The 193Ir Mössbauer spectrum of LaIrGa2 (P21/m) was studied in DFT-r2SCAN, where its iridium isomer shift referenced to metallic iridium equals 0.69 mm/s.

Within DFT-r2SCAN, SrMgIn₄ (Immm, orthorhombic) is found to have an In 5s orbital occupancy per atom of 1.2, an EF-referenced center of mass of the occupied In 5s partial DOS of -5.71 eV, an In 5p orbital occupancy per atom of 2.5 and an EF-referenced center of mass of the occupied In 5p partial DOS of -2.65 eV.

TiNbTe₄ (P2/m, monoclinic) was studied in r2SCAN+rVV10, where its nearest-neighbour bond length d(Ti–Te) equals 2.77 Å and its nearest-neighbour bond length d(Nb–Te) equals 2.80 Å.

Within r2SCAN+U+rVV10, Cu2(OH)3Cl (P21/m) is found to have an EFG Vzz (Cl) of 3.21 ×10²¹ V/m², an EFG asymmetry parameter η at the Cl site of 0.53, a magnitude of CQ(Cl) of 6.34 MHz and a frequency of the uppermost Cl NQR line of 3.31 MHz.

Within DFT-r2SCAN, Cu₂Au₃Zn₄ (Immm, orthorhombic) is found to have a CIELAB lightness L* of 88, an a* of 4, a CIE b* of 14 and a chroma C* of 14.

NaCuZrSe₂S (C2/m, monoclinic) was studied in DFT-r2SCAN, where its energy above the convex hull equals 7 meV atom⁻¹, its energy of cohesion equals 4.41 eV atom⁻¹ and its density ρ equals 4.78 g/cm3.

Within DFT-r2SCAN, BaSr(SO₃)₂ (C2/c, monoclinic) is found to have an energy above the convex hull of 121 meV atom⁻¹, an energy of cohesion of 5.00 eV atom⁻¹ and a density ρ of 4.02 g/cm3.

Cs₂YbMgBi₂ (P4̄m2, tetragonal) was studied in r2SCAN+rVV10, where its bulk modulus B0 equals 19 GPa.

LaPdAuIn (R3m, rhombohedral) was studied in DFT-r2SCAN, where its EFG Vzz (La) equals -5.40 ×10²¹ V/m², its EFG asymmetry parameter η at the La site equals 0.00, its magnitude of CQ(La) equals 26.9 MHz, its frequency of the uppermost La NQR line equals 5.77 MHz, its EFG Vzz (Pd) equals 12.3 ×10²¹ V/m² and its EFG asymmetry parameter η at the Pd site equals 0.00.

Within DFT-r2SCAN, SrAlGeH (P3m1, trigonal) is found to have a H 1s orbital occupancy per atom of 1.3 and an occupied H 1s band centre relative to the VBM of -4.77 eV.

Ba7Cr(BO3)6 (P-1) was studied in r2SCAN+U, where its EFG Vzz (Cr) equals -7.01 ×10²¹ V/m², its EFG asymmetry parameter η at the Cr site equals 0.30, its magnitude of CQ(Cr) equals 25.4 MHz and its frequency of the uppermost Cr NQR line equals 12.9 MHz.

C8H8INO (P21/c) was studied in r2SCAN+rVV10, where its C 2p orbital occupancy per atom equals 2.7, its occupied C 2p band centre relative to the VBM equals -5.02 eV, its H 1s orbital occupancy per atom equals 0.6, its occupied H 1s band centre relative to the VBM equals -5.90 eV, its O 2p orbital occupancy per atom equals 4.7 and its occupied O 2p band centre relative to the VBM equals -3.42 eV.

Gd₂RuB₆ (Pbam, orthorhombic) was studied in DFT-r2SCAN, where its mean Bader atomic volume of gadolinium equals 14.2 Å^3, its mean Bader atomic volume of ruthenium equals 14.8 Å^3 and its mean Bader atomic volume of boron equals 9.2 Å^3.

Within DFT-r2SCAN, CaAuGa₂ (Cmcm, orthorhombic) is found to have a N_3d(EF) of Ca in states/(eV·Ca atom) of 0.26, a N_5d(EF) of Au in states/(eV·Au atom) of 0.070, a N_4s(EF) of Ga in states/(eV·Ga atom) of 0.041 and a N_4p(EF) of Ga in states/(eV·Ga atom) of 0.28.

EuGa₂Al₂ (I4/mmm, tetragonal) was studied in DFT-r2SCAN, where its saturation magnetization equals 0.82 T and its electron spin polarisation at εF equals 25 %. Experiment gives it a saturation moment per atom of 1.4 μB (tetragonal ordered BaAl4-type, Al on 4d and Ga on 4e, single crystal, 1.8 K, magnetisation isotherms up to 7 T).

Within DFT-r2SCAN, Rb₃(O₂)F₂ (Immm, orthorhombic) is found to have an energy above the convex hull of 23 meV atom⁻¹, an energy of cohesion of 3.40 eV atom⁻¹ and a density ρ of 3.56 g/cm3.